{"formula": "monoclinic rubidium potassium sodium fluoride Rb2KNa3F6", "sg": "C2", "xc": "DFT-PBEsol", "volume [Å³/atom]": 17.3}
{"formula": "tetragonal MgTaAu2 intermetallic", "sg": "I4/mmm", "case": "cell parameters taken from MgTaIr2", "xc": "DFT-r2SCAN", "density of states within about 0.2 eV of the Fermi level [states/eV per atom]": 0.479, "mean Fermi velocity [10⁵ m/s]": 5.541, "Drude plasma energy (mean over directions) [eV]": 5.353, "Drude plasma energy (in the basal plane) [eV]": 5.670, "Drude plasma energy (along c) [eV]": 4.656, "resistivity times mean free path, ρλ (mean over directions) [10⁻¹⁶ Ω m²]": 10.70}
{"formula": "monoclinic scandium aluminum nitride ScAlN2", "sg": "P2/m", "xc": "HISS", "computed smallest direct gap [eV]": 2.548}
{"formula": "monoclinic Mg8SeSTe6", "sg": "Pm", "xc": "DFT-r2SCAN", "mean electronic relative permittivity": 4.793, "long-wavelength refractive index (mean over directions)": 2.189}
{"formula": "tetragonal SrCuPtGa2 intermetallic", "sg": "I-4m2", "xc": "DFT-r2SCAN", "density of states within about 0.2 eV of the Fermi level [states/eV per atom]": 0.470, "Drude plasma energy (mean over directions) [eV]": 5.519, "Drude plasma energy (in the basal plane) [eV]": 5.808, "Drude plasma energy (along c) [eV]": 4.891, "resistivity times mean free path, ρλ (mean over directions) [10⁻¹⁶ Ω m²]": 11.96, "resistivity times mean free path, ρλ (in the basal plane) [10⁻¹⁶ Ω m²]": 10.23}
{"formula": "VIr", "sg": "Cmcm", "xc": "AM05", "remark": "doubtful: it includes the strain energy of another functional's geometry", "formation energy [eV/atom]": -0.50}
{"formula": "cubic ZrO", "experiment": "a = 4.62 Å (diffraction)", "xc": "DFT-r2SCAN", "density [g/cm³]": 7.434, "mean distance to the nearest neighbour [Å]": 2.288, "lattice constant a [Å]": 4.576, "mean distance from the O site to its 6 nearest neighbours [Å]": 2.288}
{"formula": "NiAs-type IrSn", "experiment": "volume = 19.05 Å³/atom (diffraction)", "xc": "DFT-r2SCAN", "volume [Å³/atom]": 19.5}
{"formula": "trigonal hafnium tin sulfide HfSnS4", "sg": "P-3m1", "case": "biaxially strained by +1.5% in the (0001) plane, cell otherwise fixed", "xc": "r2SCAN+D3(BJ)", "energy relative to the unstrained cell [meV/atom]": 5.234, "mean in-plane stress, positive in tension [GPa]": 2.519}
{"formula": "Fr2AgBiBr3Cl3", "sg": "Fmm2", "xc": "optB88-vdW", "mean electron effective mass [m_e]": 0.33}
{"formula": "tetragonal NbNi4 intermetallic", "sg": "I4/m", "xc": "DFT (LDA)", "formation energy [eV/atom]": -0.23}
{"formula": "trigonal Pb2SeTe", "sg": "P-3m1", "xc": "MACE-MPA-0 (machine-learned potential)", "formation energy [eV/atom]": -0.38}